First-principles data

Crystal & Space group & System & Theory & Remark & Result & measured \\
\hline
LiAgClBr & P4/mmm, #123 & - & DFT-PBEsol & - & softest optical mode frequency at q = 0 (negative if unstable) -80.93 cm-1; orientationally averaged electronic relative permittivity ε_r,∞ 4.582 & - \\
Hf3VCN3 & I4mm, #107 & +1% biaxial strain parallel to (001) & DFT-PBE & doubtful & cell parameter a 4.532 Å; c-axis lattice parameter 8.947 Å; D_calc 11.57 g/cm³; average distance from each atom to its closest neighbor 2.186 Å; smallest first-neighbour distance of vanadium 2.073 Å; longest V–neighbour distance in the first coordination sphere 2.403 Å & - \\
fcc Ir & - & - & DFT-PBE & - & volume per atom 14.5 A^3/atom & volume = 14.15 Å³/atom (diffraction) \\
Mn2BiP2 & P6_3/mmc, #194 & - & rev-vdW-DF2 & - & net magnetic moment μ 0.89 μB per atom & - \\